DFT results

With r²SCAN, we obtain for the (201) surface of Zr<sub>4</sub>CuGe in P4/mcc, no. 124 a work function Φ of 3.5 eV. Calculations on the (211) surface of Nb<sub>3</sub>W in Fm-3m, no. 225 with r²SCAN+rVV10 yield a work function Φ of 3.9 eV. With r²SCAN, we obtain for the (331) surface of Sc<sub>2</sub>RhIn in Fm-3m, no. 225 a work function Φ of 3.9 eV. With r²SCAN, we obtain for the (211) surface of Mn<sub>3</sub>Co<sub>4</sub>Al in Im-3m, no. 229 a work function Φ of 4.2 eV. With r²SCAN, we obtain for the (221) surface of Cu3Au-type Ni<sub>3</sub>In a work function Φ of 4.4 eV. Calculations on the (111) surface of PbTe2 in I4/mcm with r²SCAN+rVV10 yield a work function Φ of 4.9 eV. With r²SCAN, we obtain for the (211) surface of FeB-type zirconium monogermanide a work function Φ of 3.8 eV. With r²SCAN, we obtain for the (100) surface of Mn<sub>5</sub>Co<sub>6</sub>Ga in Immm, no. 71 a work function Φ of 4.5 eV. With r²SCAN+rVV10, we obtain for the (201) surface of SrAuGa in P213 a work function Φ of 3.4 eV. Calculations on the (2-1-13) surface of Mo3Se4 in R-3 with RPBE yield a work function Φ of 5.1 eV. Calculations on the (312) surface of Zr<sub>2</sub>Al in I4/mcm, no. 140 with r²SCAN yield a work function Φ of 3.8 eV. With GGA-PBEsol, we obtain for the (100) surface of Y<sub>3</sub>Ag<sub>3</sub>Ga<sub>8</sub> in Immm, no. 71 a work function Φ of 4.3 eV. With rev-vdW-DF2, we obtain for the (20-1) surface of Ta<sub>2</sub>Te<sub>3</sub> in C2/m, no. 12 a work function Φ of 4.8 eV. Calculations on the (010) surface of CePt<sub>2</sub>Au<sub>3</sub> in Imm2, no. 44 with r²SCAN yield a work function Φ of 4.4 eV. Calculations on the (510) surface of Zr<sub>5</sub>O<sub>2</sub> in C2/c, no. 15 with r²SCAN yield a work function Φ of 3.7 eV. With r²SCAN, we obtain for the (011) surface of Ti3CSb in Cmcm a work function Φ of 3.7 eV. With r²SCAN, we obtain for the (1 1 3) surface of tetragonal HoPd₅Si (holmium palladium silicide) in P4/mmm a work function Φ of 4.2 eV. With r²SCAN+rVV10, we obtain for the (0001) surface of Cs3K in P63/mmc a work function Φ of 2.1 eV. With r²SCAN, we obtain for the (201) surface of Y3Si2 in P4/mbm a work function Φ of 3.6 eV. With r²SCAN+rVV10, we obtain for the (0001) surface of BaPtBi in P-6m2 a work function Φ of 1.9 eV. With r²SCAN, we obtain for the (301) surface of HfPt<sub>8</sub> in I4/mmm, no. 139 a work function Φ of 5.3 eV. Calculations on the (201) surface of Zr<sub>5</sub>TaSi<sub>4</sub> in P4/m, no. 83 with r²SCAN yield a work function Φ of 4.1 eV. Calculations on the (100) surface of Hf<sub>4</sub>TaN<sub>4</sub> in I4/m, no. 87 with GGA-PBEsol yield a work function Φ of 3.2 eV. In the lab, FeSi2 (Cmce) shows a work function of 4.7 eV (film, ultraviolet photoelectron spectroscopy). With r²SCAN+rVV10, we obtain for the (0001) surface of iron disilicide in P6<sub>2</sub>22, no. 180 (without spin polarization) a work function Φ of 4.2 eV.